Formula	Symmetry	System	expt.	Method	Remark	Result
CsICl2	R-3m	+4.5% shear strain between [0001] and [1-100]	-	DFT (PBE)	-	lowest optical phonon at the zone centre (negative if imaginary) 33.34 cm⁻¹
CuGeO2	P4/nmm	-	-	rVV10	-	density of states within about 0.2 eV of the Fermi level 0.269 states/eV per atom
SnZnS2	Pm	-3% biaxial strain in the (010) plane	-	rev-vdW-DF2	-	energy relative to the unstrained cell 7.683 meV/atom; mean in-plane stress, positive in tension -1.614 GPa
wurtzite ZnSe	P63mc	-1.5% biaxial strain in the (0001) plane	unstrained ZnSe (wurtzite, P63mc): band gap 2.8 eV (0 K, direct)	PBE0@PBE	-	computed band gap 3.0 eV
zirconium titanate (ZrTiO4)	P-4m2	-	-	DFT (PBEsol)	doubtful	hole mass (harmonic mean over directions) 1.514 m_e
TaNb3N4	C2	+2.25% shear strain between [100] and [001]	-	GW (G0W0@PBE)	-	computed band gap 0.7 eV
Pt4GeSi3	R3	on the lattice of Co4GeSi3	-	PW91	-	density of states within about 0.2 eV of the Fermi level 0.235 states/eV per atom
SnGe3Te4	R3m	-	-	optB88-vdW	-	lowest optical phonon at the zone centre (negative if imaginary) 40.45 cm⁻¹
SnS2	P42/nmc	-	SnS2 (P-3m1): density 4.5 g/cm³ (288 to 298 K)	PBE+D3(BJ)	-	density 3.985 g/cm³; mean distance to the nearest neighbour 2.431 Å; lattice constant a 3.772 Å; lattice constant c 10.71 Å; mean distance from the Sn site to its 4 nearest neighbours 2.431 Å
Ge5Si	P3m1	+0.75% biaxial strain in the (11-20) plane	-	DFT (PBE)	-	lattice constant a 4.061 Å; lattice constant c 9.960 Å; density 4.592 g/cm³; mean distance to the nearest neighbour 2.469 Å; shortest distance from Si to its first shell of neighbours 2.443 Å; longest distance from Si to its first shell of neighbours 2.474 Å
ZrVSiGe	Pm	-	-	PET-MAD-S 1.6 (machine-learned potential)	without LO-TO splitting	highest zone-center phonon frequency 397 cm-1
SnBeS2	Cm	-	-	PBE+D3(BJ)	-	hole mass (harmonic mean over directions) 0.467 m_e; shear modulus (Hill average) 18.52 GPa; Young's modulus (Hill average) 45.87 GPa; Poisson's ratio (Hill average) 0.238; longitudinal speed of sound in a polycrystal 3.650 km/s
Nb5N6	P6_3/mcm	+2% biaxial strain in the (11-20) plane	unstrained Nb5N6 (P63/mcm): volume 11.02 Å³/atom (diffraction)	PET-MAD-S 1.6 (machine-learned potential)	-	volume 11 Å³/atom
MoSTe	-	sheet	-	DFT (PBE)	without LO-TO splitting	highest zone-center phonon frequency 403 cm-1
Ba2AuSbS4	Pmmm	at 0.5 GPa	-	DFT (PBE)	doubtful: it relaxed to a cell whose proportions differ from the given one's by over 8%	volume 28 Å³/atom
Ga4TeSe2S	R3m	+1.2% biaxial strain in the (0001) plane	-	PBE+D3(BJ)	-	hole mass (harmonic mean over directions) 0.183 m_e; energy relative to the unstrained cell 2.040 meV/atom; mean in-plane stress, positive in tension 1.177 GPa
beta-germanium nitride	-	-1.5% uniaxial strain along [1-100]	-	HSE06@PBE	-	computed smallest direct gap 3.701 eV
Li2TaNbO6	R-3	+2% biaxial strain in the (0001) plane	-	mBJ	-	mean electron effective mass 0.78 m_e
RuCo2NiSi8	P2/m	-	-	SevenNet-l3i5 (machine-learned potential)	without LO-TO splitting	highest zone-center phonon frequency 374 cm-1
Ga3InSb4	P-43m	-	-	DFT (PBEsol)	doubtful	shear modulus (Hill average) 22.66 GPa; Young's modulus (Hill average) 58.85 GPa; elastic constant C11 71.18 GPa; elastic constant C12 37.42 GPa; elastic constant C44 27.60 GPa; Poisson's ratio (Hill average) 0.298
CuAu-ordered Ga2AsP	P-4m2	-3% biaxial strain in the (001) plane	-	DFT (PBEsol)	-	mean electron effective mass 0.32 m_e
germanium dioxide (GeO2)	Cc	-0.75% biaxial strain in the (001) plane	-	DFT (PBE)	-	energy relative to the unstrained cell 0.579 meV/atom; mean in-plane stress, positive in tension -0.491 GPa
InGa4As5	R3m	-0.8% uniaxial strain along [1-100]	-	PET-OMat-S (machine-learned potential)	-	energy relative to the unstrained cell 0.406 meV/atom; uniaxial stress, positive in tension -0.669 GPa
ScNbN2I2	P-6m2	-1% uniaxial strain along [0001]	-	PBE+D3(BJ)	-	volume 19 Å³/atom